orthorhombic Pb2MgWO6: theory against experiment

Volume. Calculations give 12.84 Å³/atom with r²SCAN+rVV10 and 13.05 Å³/atom with r²SCAN. Measurements give 12.90 Å³/atom (diffraction) and 12.88 Å³/atom (diffraction).

Static dielectric constant. Calculations give 66.5 with r²SCAN. Experiment gives 140 (ceramic, 298 K, approximate value).